Calculated properties

MS-PBEl gives A15 V3Si [Pm-3n] (-3% uniaxial strain along [110]) a density of states within about 0.2 eV of the Fermi level of 1.325 states/eV per atom, an energy relative to the unstrained cell of 3.738 meV/atom and a uniaxial stress, positive in tension of -4.703 GPa.

PBEsol predicts that trigonal ordered CuGa0.5Al0.5O2 [P-3m1] has an elastic constant C33 of 538.6 GPa, an elastic constant C44 of 33.54 GPa, a Poisson's ratio (Hill average) of 0.321, a longitudinal speed of sound in a polycrystal of 6.846 km/s, a transverse speed of sound in a polycrystal of 3.514 km/s and an elastic Debye temperature of 536.2 K.

LDA gives cubic Nb4Rh4Bi3Sb [P-43m] a density of states within about 0.4 eV of the Fermi level of 1.176 states/eV per atom and a largest spin moment on one atom of 0.001 μB.

PBEsol predicts that tetragonal Al2BP3 [I-4m2] has a shear modulus (Hill average) of 58.34 GPa, a Young's modulus (Hill average) of 147.4 GPa, an elastic constant C11 of 188.3 GPa, an elastic constant C12 of 37.15 GPa and an elastic constant C13 of 72.96 GPa.

Experiment gives CdF2 (Fm-3m) a thermal conductivity of 4.3 W/(m K) (300 K). PET-OMAD-S (machine-learned potential) predicts that fluorite CdF2 [Fm-3m] has a mean lattice thermal conductivity at 300 K of 3.474 W/(m K) and a mean lattice thermal conductivity at 300 K with a single isotope of each element of 3.481 W/(m K).

r2SCAN+SOC predicts that monoclinic LaSc5O9 [Cm] (-2.4% [010] uniaxial strain) has a computed smallest direct gap of 3.767 eV.

LDA predicts that tetragonal CoPdPt2N [P4/mmm] has a magnetic moment of 0.26 μB/atom.

PBEsol predicts that TiHfTaGe6 [P2] (at 1.5 GPa) has a density of states within about 0.2 eV of the Fermi level of 0.298 states/eV per atom.